Computed values

When the L1₂-ordered AgPt₃(111) surface (4.5 Å film) is calculated with GGA-PBEsol, the mean distance to the nearest neighbour is 2.717 Å, the distance between the film's outermost nuclei is 2.828 Å and the shortest distance between two atoms is 2.686 Å.

Experimentally, GaS (P63/mmc) has an ionisation energy of 6.5 eV (ultraviolet photoemission in ultrahigh vacuum). We ran HSE06@PBE on a nanosheet of GaS (gallium sulfide) (#186) (2 layers) and found that its ionization energy is 6.43 eV.

We ran GGA-PBE on a (010) slab of intermetallic TaW (about 9 Å thick ({110} on the underlying cubic axes), with Ti for the outermost Ta) and found that its mean distance to the nearest neighbour is 2.706 Å, its height between the outermost atoms is 6.833 Å and its distance from a replaced site to the nearest atom of the rest of the film is 2.769 Å.

We ran GGA-PBEsol on the ordered Hf₀.₅Zr₀.₅Au₂(100) surface (#12) (4.4 Å film) and found that its calculated band gap is 0.00 eV.

We ran r²SCAN on pyrochlore La₂O₇Ti₂ and found that its energy of formation is -3.64 eV/atom.

When ordered In₀.₅Ga₀.₅Se (#160) is calculated with r2SCAN+D4 (remark: doubtful: it includes the strain energy of another functional's geometry), the energy of formation is -0.64 eV/atom.

When a neutral Co vacancy in Co3Fe (Pm-3m) (32-atom cell, Fe-rich) is calculated with GGA-PBEsol, the defect formation energy is 1.99 eV.

When NaBiO₂ (sodium bismuth oxide) (#15) is calculated with r²SCAN, the calculated band gap is 1.48 eV.

When a neutral Te vacancy in MgTe (Fm-3m) (54-atom cell, Te-rich) is calculated with r2SCAN+D3(BJ)-ATM, the defect formation energy is 3.51 eV.

We ran GGA-PBE on the ordered Hg₀.₅Zn₀.₅Se(101̄0) surface (#186) (3.7 Å film) and found that its ionization energy is 5.45 eV.

When the (11-20) surface of GaSbP6 (R3m) (18.2 Å film) is calculated with GGA-PBEsol, the density of states within about 0.2 eV of the Fermi level is 0.210 states/eV per atom.

When PbSSe₂Sn₃Te (#47) is calculated with LAK (remark: doubtful: the cell and its end members may not have kept one structure), the energy of mixing from Pb4SSe2Te and Sn4SSe2Te in the Pmmm structure is -5.372 meV/atom.